First-principles data

| compound | symmetry | expt. | method | volume [Å³/atom] |
|---|---|---|---|---|
| Cd2V2O7 | P-1 | volume = 12.79 Å³/atom (296 K, diffraction) | r2SCAN | 12.8 |